Calculated properties

formula; space group; case; theory; remark; result; expt.
Sr₂ZrRuO₆; I4/m; -4.5% biaxial strain parallel to (001); r2SCAN; -; average volume per atom 12.3 A^3/atom; -
BaCaHf₂O₆; I4mm; -; LDA; -; min. optical phonon freq. at Γ (imag. as negative) -140.7 1/cm; -
SrInVO₄; I4mm; at 2.5 GPa; PBEsol; -; average volume per atom 12.6 A^3/atom; -
PtS₂; -; two-dimensional structure, same cell size and shape as PtSe₂; MACE-MPA-0 (machine-learned potential); without LO-TO splitting; highest phonon wavenumber at q = 0 (without LO–TO splitting) 309 1/cm; -
Sc2Al3BN6; P3m1; -; WC; -; effective mass of electrons 0.69 m₀; -
Ti₃CN₂; P3̄m1; -; PBE; -; "density of states N(E) averaged over approximately EF ± 0.2 eV 0.395 states/eV per atom; intraband plasma frequency ωp (isotropic average) 6.431 eV; in-plane Drude plasma frequency 6.399 eV; ωp ∥ c 6.493 eV; orientationally averaged ρλ figure of merit 7.750 10⁻¹⁶ Ω m²; bulk resistivity × MFP, basal plane 7.880 10⁻¹⁶ Ω m²"; -
CsBe₂BO₃F₂; R32; at 5 GPa; HSE06@PBE; -; calculated Eg^dir 8.605 eV; CsBe2BO3F2 (R32) at ambient pressure: optical gap = 8.23 eV (UV absorption edge)
Ga₄N₃P; Amm2; -; GFN1-xTB (tight binding); -; min. optical phonon freq. at Γ (imag. as negative) 61.55 1/cm; -
Zr₂N; P4₂/mnm; -; PET-OMAD-S (machine-learned potential); -; average volume per atom 15.7 A^3/atom; -
TiNb3Ni12; Pmm2; -; PBE; -; "unit-cell edge length a 4.212 angstrom; cell length b 10.23 angstrom; c-axis length 4.543 angstrom"; -
Ti₂Pt₂S₄Te₃Se; -; two-dimensional structure, same cell size and shape as Sn₂Pt₂S₄Te₃Se; PBE; doubtful; electron work function 4.98 eV; -
LiAgSe; P4/nmm; (001) in-plane biaxial strain of +2%, no out-of-plane cell relaxation; PBEsol; -; "⟨dNN⟩ 2.610 angstrom; minimum first-shell coordination distance d_min of Ag 2.678 angstrom; longest Ag bond length in the first coordination shell 3.036 angstrom"; -
CuAlCl₂Br₂; Cm; +1% axial strain in the [010] direction; LDA; -; "ΔE vs. the undeformed cell 0.554 meV atom⁻¹; uniaxial stress σ (positive in tension) 0.807 GPa"; -
fcc Co; -; -; rSCAN; -; total magnetic moment per atom 1.83 μB/atom; saturation moment per atom = 1.7 μB (fcc, approximate value)
WMoSTe3; P3m1; -; rVV10; without LO-TO splitting; highest phonon wavenumber at q = 0 (without LO–TO splitting) 375 1/cm; -
SnSi3O8; Immm; -; PBE+D3; -; direction-averaged hole mass mh (harmonic mean) 1.460 m₀; -
CsLi₃O₂; P3̄m1; -; PBE; doubtful; average volume per atom 22.4 A^3/atom; -
CdZn₃O₄; P3m1; -; SevenNet-0 (machine-learned potential); -; average volume per atom 13.5 A^3/atom; -
AlYO₃; P3m1; +1% biaxial strain parallel to (0001); PBEsol; -; "min. optical phonon freq. at Γ (imag. as negative) 141.8 1/cm; direction-averaged optical dielectric constant 4.142"; unstrained AlYO3 (orthorhombic distorted perovskite (Pbnm), Pnma): electronic permittivity = 3.677 (single crystal, along a, 300 K, spectroscopic ellipsometry)
LuSi2NbO8; I-4m2; +3% biaxial strain in the (001) plane, other dimensions held; PBEsol; doubtful; ΔE vs. the undeformed cell 24.41 meV atom⁻¹; -
CSi9; R3m; -; PET-MAD-S 1.6 (machine-learned potential); -; min. optical phonon freq. at Γ (imag. as negative) 88.90 1/cm; -
ReSSe; P3̄m1; -; PBE+D3(BJ); -; "density of states N(E) averaged over approximately EF ± 0.2 eV 0.631 states/eV per atom; modulus of rigidity (Hill average) 30.34 GPa; aggregate Young's modulus Y (VRH) 76.73 GPa; C11 131.0 GPa; C12 -2.65 GPa; C13 41.36 GPa"; -
PdPt₃SiGe₃; Pm; +0.8% biaxial strain parallel to (010); PBE; -; "density of states N(E) averaged over approximately EF ± 0.2 eV 0.275 states/eV per atom; ΔE vs. the undeformed cell 1.259 meV atom⁻¹; mean in-plane stress (negative in compression) 1.461 GPa"; -
Ta₆PbSn; Pm3̄; -; SCAN; doubtful: it includes the strain energy of another functional's geometry; heat of formation 0.07 eV/atom; -
RuFe; Cm; +1% biaxial strain parallel to (001); PBEsol; doubtful; "density of states N(E) averaged over approximately EF ± 0.2 eV 1.451 states/eV per atom; ΔE vs. the undeformed cell 4.124 meV atom⁻¹; mean in-plane stress (negative in compression) 5.569 GPa"; -
CdSnO₃; R32; -; PBEsol; -; "modulus of rigidity (Hill average) 48.86 GPa; aggregate Young's modulus Y (VRH) 132.5 GPa; C11 242.6 GPa; C12 150.2 GPa; C13 101.8 GPa"; -
CaZnAsI; Pmm2; -; MACE-MPA-0 (machine-learned potential); -; average volume per atom 34.9 A^3/atom; -
CaMn₂PAs; I4mm; -; PBEsol; -; average volume per atom 15.6 A^3/atom; -
Ta2Nb3N5; P-6m2; +2.4% biaxial strain in the (0001) plane, other dimensions held; PBEsol; doubtful; density of states N(E) averaged over approximately EF ± 0.2 eV 0.093 states/eV per atom; -
HfN; P6₃/mmc; (0001) in-plane biaxial strain of +1%, no out-of-plane cell relaxation; PW91; doubtful: it includes the strain energy of another functional's geometry; ΔE vs. the undeformed cell -6.183 meV atom⁻¹; -
CsRb₂FeF₅; P4/mbm; -; PBE+U; -; "unit-cell edge length a 7.700 angstrom; c-axis length 6.592 angstrom"; -
AgCuBr₂; P3m1; -; LDA; -; average volume per atom 23.6 A^3/atom; -